When Fe2PtPd in P4/mmm is calculated with GGA-PBE, the magnetic moment per atom is 1.64 μ_B/atom.
When HfZrO4 in P2_1 (+3% equibiaxial strain in (010), other strain components zero) is calculated with GGA-PBEsol, the computed Eg (direct) is 4.167 eV.
When FeCo3S8 in R-3 is calculated with LDA (VWN), the magnetic moment per atom is 0.16 μ_B/atom.
We ran GGA-PBEsol on Pb2HfRuO6 in P4/mmm (remark: doubtful) and found that its mean density of states in a window of roughly ±0.2 eV centred on EF is 0.350 states/eV per atom, its spin polarization P close to the Fermi level is 0.29 % and its largest single-site spin moment (m_max) is 0.711 Bohr magnetons.
When Zn4SeTe3 in R3m is calculated with GGA-PBEsol, the average volume per atom is 26.5 Å3/atom.
We ran optB86b-vdW on HfTi3O8 in Pmmm (-0.8% uniaxial strain along [010]) and found that its computed band gap Eg is 1.80 eV.
When VW2NbS8 in Pmm2 (+1.5% biaxial strain in the (010) plane) is calculated with PBE+D3(BJ), the ΔE vs. the undeformed cell is 6.013 meV/atom and the half-trace of the in-plane stress tensor (compression negative) is 3.656 GPa.
When HfAg3 in Pm-3m is calculated with DFT-LDA, the average volume per atom is 17.5 Å3/atom.
We ran GGA-PBE on ScInAl2N4 in P3m1 and found that its single-crystal elastic constant C13 is 101.3 GPa, its single-crystal elastic constant C33 is 267.7 GPa, its single-crystal elastic constant C44 is 60.58 GPa, its Poisson's ratio (Voigt–Reuss–Hill average) is 0.303, its longitudinal wave speed cL in a polycrystal is 7.578 km/s and its aggregate shear-wave velocity VS is 4.031 km/s.
When Hg3S2Se in P3m1 (P = 4 GPa) is calculated with PBE0, the computed Eg (direct) is 0.551 eV.
We ran LAK on NiAs-type MoN and found that its mean density of states in a window of roughly ±0.2 eV centred on EF is 0.462 states/eV per atom and its ⟨vF⟩ is 7.046 10⁵ m/s.
We ran AM05 on rock-salt LaN in Fm-3m (+1% biaxial strain in the (001) plane) and found that its computed band gap Eg is 0.00 eV.
We ran PBE+D3 on AlB3N4 in R3m and found that its average volume per atom is 7.0 Å3/atom.
When SiS2 in P2_1/c is calculated with PBE+D3(BJ), the computed Eg (direct) is 3.107 eV.
When AgFe5O8 in Pmna is calculated with PBE+U, the a is 6.092 Å, the length of lattice vector b is 6.125 Å and the c is 8.597 Å.
We ran GGA-PBE on Pb3S2Se in P-3m1 (uniaxial strain ε = -0.75% along [0001]) (remark: without LO-TO splitting) and found that its highest-frequency Γ mode without LO–TO splitting is 220 cm-1.
When GaC in P6_3/mmc is calculated with WC (remark: doubtful), the ⟨vF⟩ is 7.204 10⁵ m/s.
In the lab, Ba2MgB6O12 (R-3) at ambient pressure shows a = 7.094, c = 16.721 Å (293 K, diffraction). When Ba2MgB6O12 in R-3 (P = 1.5 GPa) is calculated with GGA-PBE, the a is 7.115 Å, the c is 16.80 Å, the density ρ is 3.760 g cm⁻³, the average nearest-neighbor distance is 1.527 Å, the shortest O nearest-neighbour distance is 1.328 Å and the largest O–ligand distance in the first coordination shell is 1.417 Å.
When Y4Sc2InGaN8 in Cm (-1.2% (001) biaxial strain) is calculated with r²SCAN, the directionally averaged hole effective mass (harmonic mean) is 0.650 m_0.
We ran GGA-PBEsol on a sheet of In2GaSe3 and found that its a is 3.904 Å, its length of lattice vector b is 20.33 Å, its average nearest-neighbor distance is 2.549 Å and its z_max − z_min of the atomic positions is 5.517 Å.
We ran SevenNet-0 (machine-learned potential) on La2CuVS6 in Fm-3m and found that its bulk modulus K is 86 GPa.
We ran PBE+D3(BJ) on Sc2TeSe in P3m1 (-2.25% uniaxial strain along [1-100]) and found that its mean density of states in a window of roughly ±0.4 eV centred on EF is 0.592 states/eV per atom, its ΔE vs. the undeformed cell is 3.014 meV/atom and its σ (uniaxial, tension positive) is -1.778 GPa.
When CsRbPb2I6 in P4/mmm (P = 6 GPa) is calculated with LAK, the computed band gap Eg is 1.00 eV.
We ran GGA-PBE on Ti3MoSi4 in Pm (+1% uniaxial strain along [010]) and found that its a is 4.966 Å, its length of lattice vector b is 3.703 Å, its c is 6.406 Å, its density ρ is 4.960 g cm⁻³, its average nearest-neighbor distance is 2.480 Å and its shortest Mo nearest-neighbour distance is 2.542 Å.